CaAgAs (P-62m): theory against experiment

Lattice constant c
- calculated, GGA-PBE: 4.303 Å
- calculated, GGA-PBEsol: 4.248 Å
- calculated, r²SCAN: 4.286 Å
- expt.: 4.27 Å (hexagonal P-62m, powder XRD)